| crystal | space group | case | functional | V/N [A^3/atom] | expt. |
|---|---|---|---|---|---|
| LaFe2 | No. 227 | - | DFT (PBEsol) | 16.1 | - |
| InBr2I | No. 12 | - | DFT-LDA | 31.7 | - |
| PtNiSi | No. 131 | - | r²SCAN+rVV10 | 13.8 | - |
| Ta2VC | No. 194 | - | WC | 14.0 | - |
| post-perovskite magnesium metagermanate | No. 63 | - | rigid-ion Morse (force field) | 9.4 | MgGeO3 (C2/c): volume = 10.88 Å³/atom (293 K, diffraction) |
| ZnPInS4 | Imma | - | PET-MAD-S 1.6+D3(BJ) (machine-learned potential) | 19.8 | - |
| ordered MoTa0.5Nb0.5C2 | No. 47 | - | DFT (PBEsol) | 10.6 | - |
| WMoIrCo | No. 47 | +2.4% (001) biaxial strain | DFT-LDA | 13.9 | - |